DFT results

PBEsol gives Ag4AsBr (space group R-3m) a formation energy of 0.09 eV/atom.
vdW-DF gives AlInCdO4 (space group Imma) (+2.25% shear strain between [001] and [100]) a calculated smallest direct gap of 1.568 eV.
r2SCAN gives CuAu-type In0.5Ga0.5P a calculated smallest direct gap of 1.361 eV. Experimentally, In0.5Ga0.5P (alloy, F-43m) has a band gap of 1.85 eV (direct).
PBE0 gives ordered ZnSe0.5Te0.5 (space group R3m) a calculated smallest direct gap of 2.170 eV. Experimentally, ZnSe0.5Te0.5 (alloy, F-43m) has a band gap of 2.3 eV.
PET-OMat-S (machine-learned potential) predicts that NiCrSb (space group P-62m) has a shear modulus (Hill average) of 29.26 GPa, a Young's modulus (Hill average) of 78.93 GPa, an elastic constant C11 of 130.0 GPa, an elastic constant C12 of 61.81 GPa, an elastic constant C13 of 70.64 GPa and an elastic constant C33 of 117.8 GPa.
LDA gives CrMo6WN8 (space group Pm) a lattice constant a of 4.848 Å, a lattice constant b of 2.799 Å, a lattice constant c of 11.17 Å, a density of 10.12 g/cm³, a mean distance to the nearest neighbour of 2.105 Å and a β of the conventional cell of 90.03 °.
LAK predicts that wurtzite zinc telluride (space group P63mc) has a volume of 30.2 Å³/atom. In experiments on it, the volume is 27.59 Å³/atom (diffraction).
PBEsol gives ordered Zr0.5Ti0.5Si2 (space group Amm2) (-1.2% biaxial strain in the (001) plane) a volume of 14.9 Å³/atom.
SevenNet-l3i5 (machine-learned potential) gives Sn6Cu5Au (space group P-3m1) (at 8 GPa) a volume of 18.4 Å³/atom.
LDA gives KCoO2 (space group Cmme) (+1% biaxial strain in the (001) plane) (remark: doubtful) a hole mass (harmonic mean over directions) of 0.902 m_e.
r2SCAN gives cadmium sulphide (space group P63mc) (started as P63mc) a calculated smallest direct gap of 1.574 eV. As measured, CdS (sphalerite, F-43m) has a band gap of 2.42 eV (298 K).
PBEsol predicts that ordered In0.8Al0.2As (space group I-4m2) (-0.8% uniaxial strain along [100]) has a volume of 27.0 Å³/atom.
PBE+D3(BJ) gives WReS4 (space group P-3m1) (remark: doubtful) a density of states within about 0.4 eV of the Fermi level of 0.449 states/eV per atom.
r2SCAN predicts that CuEuSrO4 (space group I4mm) has a formation energy of -2.23 eV/atom.
MACE-MPA-0 (machine-learned potential) gives ordered AlIn0.5Ga0.5Se3 (space group R3) a bulk modulus of 63 GPa.
PBE gives CsCl-type MgLa a density of states within about 0.2 eV of the Fermi level of 1.051 states/eV per atom, a mean Fermi velocity of 3.431 10⁵ m/s, a shear modulus (Hill average) of 20.34 GPa, a Young's modulus (Hill average) of 51.01 GPa, an elastic constant C11 of 46.08 GPa and an elastic constant C12 of 28.85 GPa.